First-principles data

NiMn₄InSe₈ in F4̄3m by DFT (r2SCAN) (remark: doubtful) → net magnetic moment 1.1 μB per atom
HfFe2Pd9 in P4/mmm, +2% biaxial strain in the (110) plane by DFT (PBEsol) → net magnetic moment 0.7 μB per atom
GaRu₂Mn in R3̄m, +1.5% biaxial strain in the (10-10) plane by MS-PBEl → net magnetic moment 0.0 μB per atom
Cr₃Pb₂As₂O₂ in I4̄m2, -2% biaxial strain in the (001) plane by hybrid DFT (HSE06) (remark: doubtful) → net magnetic moment 0.4 μB per atom
NiPdCo₂Ru₄ in Amm2 by N12 → net magnetic moment 0.4 μB per atom
Zn₂Pu in Fd3̄m by rev-vdW-DF2 → net magnetic moment 1.8 μB per atom
Co3Ni4 in I4/mmm by DFT (PBEsol) → net magnetic moment 1.0 μB per atom
alpha′-FeCo, +1.6% uniaxial strain along [001], other dimensions held by mTASK → net magnetic moment 2.5 μB per atom [experiment: FeCo (Pm-3m): net moment 2.42 μB/atom (at room temperature, by vibrating sample magnetometry, on an annealed powder)]
Ni₂Pd₂Ag₄Fe₁₁Mn in I4mm by DFT (r2SCAN) → net magnetic moment 2.0 μB per atom
GaCoRuMn in R3m by DFT (r2SCAN) (remark: doubtful) → net magnetic moment 0.0 μB per atom
RaMnTeO6 in P312, at 6 GPa by DFT (r2SCAN) → net magnetic moment 0.3 μB per atom
Co5Cu7 in Cmmm by DFT (r2SCAN) → net magnetic moment 0.8 μB per atom
NiMnCeGe₂ in I4̄m2 by DFT-LDA → net magnetic moment 0.7 μB per atom
Ni₉Co₂Mn in P4/mmm, at 4 GPa by r2SCAN+rVV10 → net magnetic moment 1.2 μB per atom
rhombohedral bismuth ferrite, +2.25% shear strain between [1-100] and [0001] by DFT-LDA → net magnetic moment 0.0 μB per atom [experiment: BiFeO3 (perovskite): saturation moment per atom 0.01 μB (in a saturating field, 5 K, weak ferromagnetism of canted antiferromagnet, epitaxial film, SQUID magnetometry)]
VHf₂Se₄Te₂ in P3m1, on the lattice of Mo2VSe4Te2 by r2SCAN+D3(BJ) → net magnetic moment 0.1 μB per atom